Within EAM (force field), FePt4 (space group I4/m, no. 87) (remark: without LO-TO splitting) is found to have a highest phonon wavenumber at q = 0 (without LO–TO splitting) of 193 cm^-1.
Within DFT-r2SCAN, GeSiC (space group Imm2, no. 44) (under uniaxial strain of -1.5% in the [100] direction) is found to have a lowest ω_opt(Γ) (< 0 if imaginary) of 132.5 cm^-1.
Ti2MoVN4 (space group P3m1) was studied in MACE-MPA-0 (machine-learned potential), where its K_0 equals 353 GPa.
Within BEEF-vdW, Ca2S3O3 (space group C2, no. 5) (remark: doubtful: the cell and its end members may not have kept one structure) is found to have an energy relative to the composition-weighted average of CaO3 and CaS3 in their Aea2 forms of -193.6 meV/atom.
Mo3WS4Se4 (space group P1) was studied in r2SCAN+rVV10, where its volume equals 19.4 Å3/atom.
Within Hartree-Fock+SOC, KRb3Sr4Bi2As2 (space group Imm2, no. 44) is found to have a volume of 48.7 Å3/atom.
GaAlIn2SbAs3 (space group Pmm2, no. 25) was studied in DFT-HSE06, where its volume equals 27.0 Å3/atom.
Zn3MoN4 (space group Pmn21) was studied in DFT-r2SCAN (remark: without LO-TO splitting), where its highest phonon wavenumber at q = 0 (without LO–TO splitting) equals 848 cm^-1.
Within DFT-PBEsol, HfTaNb2Ge2 (space group I4mm) is found to have a volume of 17.3 Å3/atom.
Within DFT-PBEsol, Li6YLuAs4 (space group C2/m) (+1% biaxial strain in the (100) plane) is found to have an elastic strain energy of 1.522 meV/atom and an average in-plane stress (tensile positive) of 1.437 GPa.
Within r2SCAN+D3(BJ), ScBi3Se2Te4 (space group Pm, no. 6) is found to have a volume of 31.9 Å3/atom.
Within DFT-HSE06, Ni2InSn (space group P4/mmm, no. 123) (remark: doubtful: it includes the strain energy of another functional's geometry) is found to have a formation energy from the elements of -0.15 eV atom⁻¹.
Ga3Al2N4Sb (space group R3m) was studied in DFT-PBEsol (remark: doubtful), where its N(E) within ~0.2 eV of E_F equals 0.146 states/eV per atom.
Within GFN1-xTB (tight binding), 1T-ZrSe2 (space group P-3m1, no. 164) (remark: doubtful: it relaxed to a cell whose proportions differ from the given one's by over 8%) is found to have a calculated bandgap of 0.00 eV. In the lab, ZrSe2 (P-3m1) shows a band gap of 1.2 eV.
Within DFT-r2SCAN, YCo2B2 (space group I4/mmm, no. 139) is found to have a theoretical density of 6.455 g/cm^3, a mean NN distance of 2.163 Å, a length of lattice vector a of 3.531 Å, a c-axis length of 9.424 Å and a mean Y-site bond distance (CN = 16) of 2.918 Å. In the lab, YCo2B2 (I4/mmm) shows a = 3.561 Å (298 K).
Within SevenNet-0+D3(BJ) (machine-learned potential), SbTaO4 (space group Cmc2_1, no. 36) is found to have a K_0 of 78 GPa.
Within optPBE-vdW, Zn2InHgAl2 (space group P4mm, no. 99) is found to have an energy relative to the composition-weighted average of ZnInAl and ZnHgAl in their P4/nmm forms of 0.446 meV/atom.
SrYNO (space group P4/mmm, no. 123) was studied in DFT-r2SCAN, where its volume equals 15.9 Å3/atom.
Within DFT-r2SCAN, beta-Si3N4 (space group P63/m) (-2% uniaxial strain along [0001]) (remark: without LO-TO splitting) is found to have a highest phonon wavenumber at q = 0 (without LO–TO splitting) of 1088 cm^-1. In the lab, unstrained Si3N4 (beta, P63/m) shows a highest zone-centre phonon of 1045 cm⁻¹ (ceramic, 300 K, micro-Raman).
Within HISS+SOC, Al2Ga2GeSb2Te (space group C2, no. 5) is found to have a speed of sound (shear waves, polycrystal) of 2.744 km s⁻¹ and a θ_D^el of 300.0 K.
Sn6O (space group P-31m, no. 162) was studied in DFT-HSE06, where its calculated bandgap equals 0.00 eV.
Within mBEEF, Y2H2O2SeS (space group Pm, no. 6) is found to have a CBM effective mass of 2.07 m_0.
LaCuSn3 (space group I4mm, no. 107) was studied in rMS-RPBEl, where its N(E) within ~0.2 eV of E_F equals 0.462 states/eV per atom.
Within DFT-HSE06, CaTlInBr2Cl2 (space group Cm) (remark: doubtful: it includes the strain energy of another functional's geometry) is found to have an energy relative to the composition-weighted average of CaTlInBr4 and CaTlInCl4 in their Cm forms of 2.665 meV/atom.